Calculated properties

Task: estimate the rev-vdW-DF2 result for 2H-tungsten diselenide (+1.5% strain applied along the [11-20] axis).
Answer: lowest optical phonon at the zone centre (negative if imaginary) 21.85 cm⁻¹, mean lattice thermal conductivity at 300 K 33.55 W/(m K), lattice thermal conductivity across the c axis at 300 K 49.23 W/(m K), lattice thermal conductivity along the c axis at 300 K 2.198 W/(m K) and mean lattice thermal conductivity at 300 K with a single isotope of each element 35.89 W/(m K)
Measurements on unstrained WSe2 (P63/mmc) find a thermal conductivity of 40 W/(m K) (in the basal plane, 295 K, time-domain thermoreflectance) and a thermal conductivity of 2 W/(m K) (along c, bulk).

Task: estimate the HSE result for mercury lead sulfide (HgPbS$_2$) [Cm].
Answer: lowest optical phonon at the zone centre (negative if imaginary) 25.55 cm⁻¹

Q: What does PET-OMAD-S (machine-learned potential) give for rubidium lithium mercury telluride (RbLiHgTe$_2$) [I-4m2]?
A: The lowest optical phonon at the zone centre (negative if imaginary) is 43.82 cm⁻¹.

Q: What does rigid-ion Morse (force field) give for Ge1 Mg4 O8 Sn1 [F-43m]?
A: The lowest optical phonon at the zone centre (negative if imaginary) is 147.0 cm⁻¹.

Q: What does HSE12s+SOC give for Al2 Cs2 P2 S1 [C2/m] (biaxial ε$_∥$ = +1%, (001) plane)?
A: The lowest optical phonon at the zone centre (negative if imaginary) is 49.96 cm⁻¹.

Q: What does PET-OMat-S (machine-learned potential) give for Ba2 In1 O6 P1 [Fm-3m] (+2.25% biaxial (001) strain at constant perpendicular cell length)?
A: The lowest optical phonon at the zone centre (negative if imaginary) is 99.37 cm⁻¹.

Q: What does LDA give for AlNbO4 [P2/c]?
A: The lowest optical phonon at the zone centre (negative if imaginary) is 152.5 cm⁻¹.

Task: estimate the GGA-PBEsol result for strontium indium fluoride (SrInF$_5$) [P-1].
Answer: lowest optical phonon at the zone centre (negative if imaginary) -132.4 cm⁻¹, mean electronic relative permittivity 2.334 and long-wavelength refractive index (mean over directions) 1.528

Task: estimate the GGA-PBEsol result for potassium strontium phosphide (KSrP) [F-43m].
Answer: lowest optical phonon at the zone centre (negative if imaginary) 132.5 cm⁻¹, mean electronic relative permittivity 5.616, long-wavelength refractive index (mean over directions) 2.370 and birefringence (extraordinary less ordinary index) 0.000

Q: What does MACE-MPA-0 (machine-learned potential) give for intermetallic Ta$_4$W$_3$Al [Pmmm]?
A: The lowest optical phonon at the zone centre (negative if imaginary) is 70.85 cm⁻¹.

Q: What does HSE give for ordered Mo$_{0.5}$W$_{0.5}$O$_3$ [P4/n]?
A: The lowest optical phonon at the zone centre (negative if imaginary) is -225.0 cm⁻¹.

Task: estimate the SevenNet-0 (machine-learned potential) result for CuAu2NiIn [P3m1].
Answer: lowest optical phonon at the zone centre (negative if imaginary) 48.90 cm⁻¹